Calculated properties

rev-vdW-DF2 run on Na4In3RhSe8 (No. 166) (remark: doubtful) finished: harmonic average of the effective mass of holes over crystal directions = 1.005 m0
PBEsol+D3 run on 2H-SnS2 (No. 164), two-dimensional (2D) nanosheet, 1-layer finished: harmonic average of the effective mass of holes over crystal directions = 0.435 m0
r2SCAN+D4 run on NaCuF3 (Pnma) (remark: doubtful) finished: harmonic average of the effective mass of holes over crystal directions = 7.120 m0
MS2 run on Cs4H2FBr (No. 47) (remark: doubtful) finished: harmonic average of the effective mass of holes over crystal directions = 0.998 m0
PBEsol run on SnTiO3 (No. 11) finished: harmonic average of the effective mass of holes over crystal directions = 1.215 m0, GH = 27.45 GPa, polycrystalline Young's modulus (Hill) = 68.26 GPa, isotropic Poisson ratio (VRH) = 0.243, longitudinal wave speed cL in a polycrystal = 4.009 km s⁻¹
r2SCAN run on zeta-Nb2O5 finished: harmonic average of the effective mass of holes over crystal directions = 3.258 m0
MS0 run on ordered GaTe0.5Se0.5 (No. 12), two-dimensional (2D) nanosheet, thickness of 2 layers finished: harmonic average of the effective mass of holes over crystal directions = 1.997 m0
r2SCAN run on Mn3Al3Si2Ge (No. 42) (remark: doubtful) finished: harmonic average of the effective mass of holes over crystal directions = 1.066 m0
AK13 run on KRbLi2Te2 (P4mm) (remark: doubtful) finished: harmonic average of the effective mass of holes over crystal directions = 1.276 m0
PBEsol run on Hg4TeSO8 (No. 3) finished: harmonic average of the effective mass of holes over crystal directions = 0.561 m0
optB88-vdW run on PtTeSe4 (P-1), sheet, 3 layers (remark: doubtful: the gap is so narrow that the bands may be inverted) finished: harmonic average of the effective mass of holes over crystal directions = 0.464 m0
PBEsol+D3(BJ) run on K2CdGeSe2S2 (No. 5) (remark: doubtful) finished: harmonic average of the effective mass of holes over crystal directions = 1.076 m0
r2SCAN+D3(BJ) run on LaLuO2Bi2S4 (No. 74) finished: harmonic average of the effective mass of holes over crystal directions = 0.171 m0, mixing energy relative to LuOBiS2 and LaOBiS2 in the P4/nmm structure = 4.231 meV/atom
r2SCAN run on Cd2SnSe2S2 (P1) finished: harmonic average of the effective mass of holes over crystal directions = 0.386 m0, mixing energy relative to Cd2SnSe4 and Cd2SnS4 in the I-4 structure = 1.389 meV/atom
PBEsol run on SrIn2Ge2O8 (No. 147) (remark: doubtful) finished: harmonic average of the effective mass of holes over crystal directions = 6.499 m0
rVV10 run on Mo4S2Te5Se (Pm) finished: harmonic average of the effective mass of holes over crystal directions = 1.793 m0, GH = 26.78 GPa, polycrystalline Young's modulus (Hill) = 66.62 GPa, highest phonon frequency at q = 0 for the cell used in the calculation = 359.5 cm⁻¹, mixing energy relative to Mo2STe3 and Mo2SSe3 in the Pmn21 structure = -0.245 meV/atom, isotropic Poisson ratio (VRH) = 0.244
r2SCAN run on LaTl5Te4 (No. 12) finished: harmonic average of the effective mass of holes over crystal directions = 0.494 m0
WC run on ZnP2 (Pna21) (remark: doubtful) finished: harmonic average of the effective mass of holes over crystal directions = 0.400 m0; vs experiment: ZnP2 (P21/c): hole mass 4.27 m_e (along a, exciton reflectivity and transmission spectra)
PBEsol run on BiNbO4 (No. 88) finished: harmonic average of the effective mass of holes over crystal directions = 1.259 m0
r2SCAN+D3(BJ) run on ordered GaTe0.5S0.5 (No. 12), two-dimensional (2D) nanosheet, 1-layer finished: harmonic average of the effective mass of holes over crystal directions = 3.234 m0
mTASK run on CsNa2TaSeS3 (Cm) finished: harmonic average of the effective mass of holes over crystal directions = 1.727 m0
r2SCAN run on Cs2SrSn2S4 (No. 12) finished: harmonic average of the effective mass of holes over crystal directions = 0.666 m0
PBEsol run on ordered Ga0.4Al0.6P0.4Sb0.6 (No. 8) (remark: doubtful: the gap is so narrow that the bands may be inverted) finished: harmonic average of the effective mass of holes over crystal directions = 0.164 m0
r2SCAN run on BaLuAuTe3 (Cmcm) finished: harmonic average of the effective mass of holes over crystal directions = 0.313 m0, highest phonon frequency at q = 0 for the cell used in the calculation = 137.6 cm⁻¹
LDA run on ordered Cd0.5Hg0.5Te (No. 14), two-dimensional (2D) nanosheet, thickness of 2 layers finished: harmonic average of the effective mass of holes over crystal directions = 0.292 m0
SCAN run on NaIrS2 (P-3m1) finished: harmonic average of the effective mass of holes over crystal directions = 0.886 m0
r2SCAN run on Pb2SeO4F2 (C2/c) finished: harmonic average of the effective mass of holes over crystal directions = 1.244 m0
r2SCAN run on ScAlAs2S8 (No. 81) (remark: doubtful) finished: harmonic average of the effective mass of holes over crystal directions = 2.275 m0
r2SCAN+D4 run on Na6OTe2 (No. 164) (remark: doubtful) finished: harmonic average of the effective mass of holes over crystal directions = 1.057 m0
r2SCAN+D3(BJ) run on CuAsSe2 (No. 33) finished: harmonic average of the effective mass of holes over crystal directions = 2.769 m0
LAK run on CsKPdH6 (No. 216) (remark: doubtful) finished: harmonic average of the effective mass of holes over crystal directions = 2.292 m0
PBEsol+D3(BJ) run on KRbAl2As2O (No. 2) (remark: doubtful) finished: harmonic average of the effective mass of holes over crystal directions = 0.412 m0